formula, symmetry, system, method, remark, result, observed
K4HfCS6, Imm2, "(010) surface, 11.3 Å film", PBEsol, -, electron affinity χ 3.19 eV, -
rhombohedral KBiS2 (potassium bismuth sulfide), #166, "(11-20) surface plane, 8.3 Å film", r2SCAN, -, surface energy per unit area 0.32 J/m², -
hexagonal Ga1 In1 Se1 Te1, #187, "neutral Se vacancy defect (Vac_Se), 32-atom cell, from the pure elements", LDA, doubtful: it includes the strain energy of another functional's geometry, E_f 2.22 eV, -
CoNiGeSi3, R3m, "(11-20) surface, 7.6 Å film", PBEsol, -, work function Φ 4.97 eV, -
tetragonal Ag2 Br1 I1, #123, -, vdW-DF2, -, maximum zone-centre phonon frequency ω_max of the modelled cell 105.4 1/cm; enthalpy of mixing ΔH_mix from the Fm-3m end members AgBr and AgI 8.051 meV per atom, -
triclinic Cd6 In6 Mg1 Zn3, #1, -, PBEsol, doubtful: the cell and its end members may not have kept one structure, enthalpy of mixing ΔH_mix from the Cm end members Mg2Cd3In3 and Zn2Cd3In3 6.433 meV per atom, -
orthorhombic NaMgF3 (sodium magnesium fluoride), #62, "(1 0 0) surface plane, 11.0 Å film", PBE0@PBE, -, calculated minimum direct energy gap 8.882 eV, -
rock-salt lanthanum antimonide, -, "neutral La vacancy defect (Vac_La), 32-atom cell", r2SCAN, -, electronic density of states near the Fermi level (within about 0.4 eV) 0.341 states/eV per atom, -
spinel magnesium gallate, -, "neutral H interstitial (H_i), 28-atom cell, from the pure elements", r2SCAN, doubtful: it includes the strain energy of another functional's geometry, E_f 3.72 eV, -
LaAlO3, Imma, -, LAK, -, E_form -3.67 eV per atom, "LaAlO3 (perovskite, R-3c): formation enthalpy = -1801.6 kJ/mol (298 K)"
CuPt-ordered InAlP2, #160, -, LDA, doubtful: it includes the strain energy of another functional's geometry, E_form -0.40 eV per atom, -
monoclinic Al12 As2 P9 Sb1, #8, -, mBJ, -, hole effective mass (harmonic mean over directions) 0.388 mₑ, -
monoclinic Ge3 Si1, #8, -, Tersoff (force field), -, mean atomic volume 23.2 A^3/atom, -
cubic Ca1 O4 Pd3, #223, "neutral O vacancy defect (Vac_O), 32-atom cell", PBEsol, -, electronic density of states near the Fermi level (within about 0.4 eV) 0.279 states/eV per atom, -
cubic In1 Mn1 Ni2, #225, "(1 1 0) surface plane, 4.2 Å film", PBEsol, -, magnetic moment 1.13 μ_B/atom, -
monoclinic N3 Nb1 Ta5, #8, -, r2SCAN, -, cell length a 5.284 angstrom; b 9.173 angstrom; c-axis length 4.943 angstrom, -
trigonal C1 Ge1 Pb1 Sn1, #156, "(11-20) surface plane, 4.0 Å film", LDA, -, electron affinity χ 4.26 eV, -
2H-SiC, P63mc, "(10-10) surface, 5.4 Å film, hydrogen-capped", HSE06@PBE, -, calculated minimum direct energy gap 4.551 eV, "bulk SiC (cubic, F-43m): smallest direct gap = 6.0 eV (300 K)"
tetragonal PtS (platinum(II) sulfide), #131, -, PBE, -, calculated minimum direct energy gap 0.358 eV, "band gap = 1.4 eV (powder, diffuse reflectance)"
WC-type niobium nitride, #187, -, LDA, doubtful, electronic density of states near the Fermi level (within about 0.4 eV) 0.131 states/eV per atom, -
Hf4ZrN5, I4/mmm, -, MACE-MPA-0 (machine-learned potential), -, isotropic shear modulus μ (Hill approximation) 126.9 GPa; Hill Young's modulus E_H 330.1 GPa; elastic constant C11 434.8 GPa; elastic constant C12 225.8 GPa; elastic constant C13 163.2 GPa; elastic constant C33 508.0 GPa, -
cubic Li1 Pd3, #221, "(1 1 1) surface plane, 9.0 Å film", PBE, -, work function Φ 4.67 eV, -
VOCl (vanadium(III) oxychloride), -, "S atom occupying a Cl lattice site (S_Cl) in a sheet, 25% S", r2SCAN, -, electronic density of states near the Fermi level (within about 0.4 eV) 0.385 states/eV per atom; spin polarization P close to the Fermi level 99.99 %; total spin moment per cell 7 μB; highest spin magnetic moment among all atomic sites 1.761 μB, -
1T-PtSe2, P-3m1, "Cl substituting for Se, under -2% of biaxial strain in the (0001) plane, 1 in 18", PBE+D3(BJ), -, cell length a 3.696 angstrom; c-axis length 5.006 angstrom; average bond length at the dopant site (3 nearest neighbors) 2.581 angstrom; ΔV_atom/V_atom 0.687 %, -